SevenNet-0 (machine-learned potential) gives rhombohedral La₂LuNi₉ (R3̄m) a C44 of 32.85 GPa, a ν_VRH of 0.362, a speed of sound (longitudinal, polycrystalline) of 4.292 km s⁻¹, a transverse elastic wave velocity in the polycrystal of 1.996 km s⁻¹ and a θ_D^el of 272.7 K. TM gives trigonal ordered Ga₀.₅Al₀.₅As (P3m1) an electron effective mass m* of 0.12 mₑ. HSE06+BSE gives orthorhombic GaO₄V (Cmcm) (uniaxially strained by +1.5% along [100], zero transverse strain) a lowest direct exciton binding energy of 1.124 eV, a first bright exciton energy E_X of 3.910 eV and a 589 nm refractive index with excitonic contributions included of 2.152. r2SCAN meta-GGA gives Pd8SeS (P-4) (+0.8% uniaxial strain along [100]) a density of states N(E) averaged over approximately E_F ± 0.2 eV of 0.486 states/eV per atom, an energy relative to the unstrained structure of 0.377 meV atom⁻¹ and a stress along the uniaxial loading direction (positive for tension) of 0.957 GPa. MACE-MPA-0 (machine-learned potential) gives tetragonal GeYZr (P4/nmm) (remark: without LO-TO splitting) a highest Γ-point phonon frequency of 223 1/cm. r2SCAN meta-GGA gives tetragonal Mo₂N (I4₁/amd) (+2.4% [110] uniaxial strain) (remark: doubtful: two programs disagree under PBEsol) an extinction coefficient at 589 nm of 3.513 and an extinction coefficient at 193 nm of 2.483. MACE-MPA-0 (machine-learned potential) predicts that rhombohedral Ni₂PdY₄Zn (R3̄m) has a bulk modulus K of 75 GPa. rev-vdW-DF2 predicts that WV2S2Se4 (P3m1) (spins alternating (11-20) planes) has a density of states N(E) averaged over approximately E_F ± 0.4 eV of 0.546 states/eV per atom, a largest on-site spin moment of 0.001 μB and an energy relative to the ferromagnetically initialized configuration of 32.96 meV per V atom. DFT (PBEsol) predicts that trigonal H₆MgPbSr (P3m1) has a ΔE_f of -0.13 eV/atom. r2SCAN+rVV10 gives Ca3Fe2O4Cl2 (I4/mmm) (on the lattice of Sr3Fe2O4Cl2) a magnetic moment of 0.69 Bohr magnetons per atom. DFT-LDA gives tetragonal Ag₂Al₂Y (I4/mmm) a density of states N(E) averaged over approximately E_F ± 0.2 eV of 0.524 states/eV per atom. r2SCAN meta-GGA predicts that Ge5Si8C (R3m) (-1% biaxial strain in the (0001) plane) has a lattice constant a of 3.774 Å, a unit-cell edge length c of 65.78 Å, a crystallographic density D_x of 3.683 g/cm^3, a mean nearest-neighbour (NN) spacing of 2.284 Å, a distance from silicon to the closest atom in its first coordination shell of 2.245 Å and a longest Si bond length in the first coordination shell of 2.396 Å. HSE06+D3 predicts that CO2 (P42/mnm) (at 1 GPa) has a cell volume per atom of 13.7 Å³ per atom. Experiment gives CO2 (Pa-3) at ambient pressure a volume of 14.82 Å³/atom (150 K, diffraction). DFT (PBEsol) gives orthorhombic NiRu₅W₂ (Amm2) ((001)-plane biaxial strain: +2%) (remark: doubtful: the average over energy may be far from the value at the Fermi level itself, and can even change the other way) a density of states N(E) averaged over approximately E_F ± 0.2 eV of 0.741 states/eV per atom. DSH gives rhombohedral Bi₂GeTe₄ (R3̄m) ((101̄0)-plane biaxial strain: -1%) a calculated E_g of 0.77 eV. In experiments on unstrained Bi2GeTe4 (R-3m), the band gap is 0.2 eV. r2SCAN meta-GGA gives MnFe2Pt9 (P4/mmm) (remark: not the ground state) a transverse elastic wave velocity in the polycrystal of 2.269 km s⁻¹ and a θ_D^el of 308.6 K. r2SCAN meta-GGA predicts that orthorhombic RuSb (Pnma) ((010)-plane biaxial strain: +0.8%) has a cell volume per atom of 18.6 Å³ per atom. Experiment gives unstrained RuSb (Pnma) a volume of 18.15 Å³/atom (diffraction). r2SCAN+D3(BJ) gives InGa2Se4 (Pm) a ΔE_f of -0.58 eV/atom. DD-RSH-CAM gives monoclinic C₂H₆O₆ (P2₁/c) (3 GPa) a calculated E_g of 8.43 eV. SevenNet-0 (machine-learned potential) predicts that tetragonal AuCoTi₄ (P4/mmm) has a ΔE_f of -0.40 eV/atom. vdW-DF-C09 gives HP1-SiS2 (P21/c) (-3.6% uniaxial strain along [001], other dimensions held) a calculated E_g of 2.43 eV. PET-MAD-S 1.6+D3(BJ) (machine-learned potential) gives tetragonal ordered LiMg₀.₅Cd₀.₅F₃ (P4/mmm) a cell volume per atom of 14.1 Å³ per atom. SOGGA gives rhombohedral Mo₃Se₄ (R3̄m) (remark: not the ground state; doubtful: a missing or small moment may come from starting with too little spin, or none) a density of states N(E) averaged over approximately E_F ± 0.2 eV of 1.412 states/eV per atom, a spin polarisation of the electronic states near the Fermi level of -1.96 % and a largest on-site spin moment of 0.793 μB. DFT (PBEsol) gives orthorhombic FePtRhV (Pmmm) (6 GPa) (remark: doubtful) a longest V bond length in the first coordination shell of 2.647 Å and a volume change of -2.349 %. r2SCAN+D3(BJ) gives 3R-MoSe₂ (R3m) (-2% [0001] uniaxial strain) a calculated E_g of 0.88 eV. Experiment gives MoSe2 (R3m) an optical gap of 1.54 eV (nanostructure, 1 layer, photoluminescence). HSE06 hybrid DFT gives Al₂MgO₄ spinel (-1.5% [111] uniaxial strain) a cell volume per atom of 9.3 Å³ per atom. When unstrained Al2MgO4 (Fd-3m) is measured, the volume is 9.45 Å³/atom (diffraction). DFT (PBEsol) gives tetragonal Au₃SbY₄ (I4/mmm) a density of states N(E) averaged over approximately E_F ± 0.2 eV of 0.847 states/eV per atom, a VRH shear modulus G of 16.38 GPa, a Young's modulus E in the Hill approximation of 46.19 GPa, a C11 of 118.4 GPa, a C12 of 64.66 GPa and a C13 of 72.07 GPa. HSE06+D3(BJ) gives C10H12O8 (P-1) (at 6 GPa) an electron effective mass m* of 3.52 mₑ. r2SCAN meta-GGA predicts that chalcopyrite AgAlSe₂ (+0.8% [110] uniaxial strain) has a calculated E_g of 1.77 eV. When unstrained AgAlSe2 (chalcopyrite, I-42d) is measured, the band gap is 2.55 eV. DFT (PBEsol) gives hexagonal As₂BaZr (P6₃/mmc) ((101̄0)-plane biaxial strain: +0.5%) a cell volume per atom of 25.9 Å³ per atom. DFT (PBEsol) predicts that monoclinic BeCuGaSe₃ (Cc) (remark: doubtful: it relaxed to a cell whose proportions differ from the given one's by over 8%) has a cell volume per atom of 20.0 Å³ per atom. BLYP gives orthorhombic Ca₂HgO₃ (Immm) (remark: doubtful) a total (electronic + ionic) dielectric constant of 26.8.